First-principles data

Formula  Space group  Functional  Remark  Static permittivity  measured
perovskite KCoF3  Pm-3m  PBEsol+U  on the crystal relaxed again in that  8.2  static permittivity = 7.01 (infrared reflectivity fit)
CsCl-type CsI  Pm-3m  DFT-HSE06  -  8.6  static permittivity = 6.34 (CsCl structure, 75 K)
potassium vanadium oxide (KVO3)  Pbcm  r²SCAN0  -  11.9  static permittivity = 9.5 (single crystal, along Z)
potassium molybdenum oxide (K2Mo2O7)  P-1  PBE+D3  -  10.8  static permittivity = 9.8 (ceramic, 298 K, microwave frequency, 94.1% dense, cold sintered at 120 C)
(NH4)6Sb4(SO4)3F12  P3  PBE+D3  -  9.8  static permittivity = 7.6 (single crystal, along a, independent of temperature)
chromium oxide (Cr2O3)  R-3c  DFT-PBE  -  15.3  static permittivity = 12 (corundum, at about 2 MHz)
Be2SiO4  R-3  HSE06+D3  -  5.8  static permittivity = 6.21 (phenacite, single crystal, at 1 MHz, average over directions, two-terminal with edge corrections)
Mg3(BO3)2  Pnnm  RPBE  -  8.2  static permittivity = 7.2 (powder, microwave dielectric measurement)
alpha-Li3BO3  -  HSE06+D3  -  6.4  static permittivity = 5 (ceramic, approximate value, microwave frequency)
terbium manganese oxide (TbMnO3)  Pnma  DFT-PBEsol  -  23.2  static permittivity = 18.33 (single crystal, along b, 5 K, infrared reflectivity)
cubic BaZrO3  Pm-3m  revPBE  -  97.3  static permittivity = 40 (cubic perovskite, ceramic, 10 K, dielectric spectroscopy)
X2-Y2SiO5  -  DFT-PBEsol  -  11.6  static permittivity = 10.39 (monoclinic, single crystal, along b, 296 K, multi-mode whispering gallery microwave resonator)
beta-Ga2O3  C2/m  r²SCANh  -  10.6  static permittivity = 10 (β, monoclinic)
BaGa2Ge2O8  P21/c  DFT-PBE  -  8.1  static permittivity = 7 (P21/a, ceramic, at ~13 GHz, 98% dense)
hexagonal perovskite Ba5Nb4O15  -  r²SCAN+D4  -  64.7  static permittivity = 40 (ceramic, at microwave frequencies)
KTP-type TlTiO(PO4)  -  DFT-r2SCAN  -  24.7  -
orthorhombic TmFeO3  -  revPBE+D3  -  46.9  -
CdCl2-type CoCl2  -  PBE+D3  D3 may have made this false  9.4  -
Sr2CuO2Cl2  I4/mmm  PBE0  -  9.9  static permittivity = 8.3 (quoted experimental value)
barium erbium zinc oxide (BaEr2ZnO5)  Pnma  revPBE+D3  -  20.1  static permittivity = 16.3 (ceramic, at 9.9 GHz)
lithium magnesium vanadium oxide (LiMgVO4)  Cmcm  r²SCAN+D4  -  8.8  static permittivity = 9.1 (microwave dielectric measurement)
indium phosphide (InP)  -  r²SCAN+D4  -  12.5  static permittivity = 12.6 (zincblende, 298 K)
Y3Al5O12 garnet  -  r²SCAN+D4  -  10.9  static permittivity = 10.8 (garnet, ceramic)
manganese tungsten oxide (MnWO4)  P2/c  revPBE+D3  D3 may have made this false  19.7  static permittivity = 16.5 (298 K, component 33, at 5 to 500 kHz)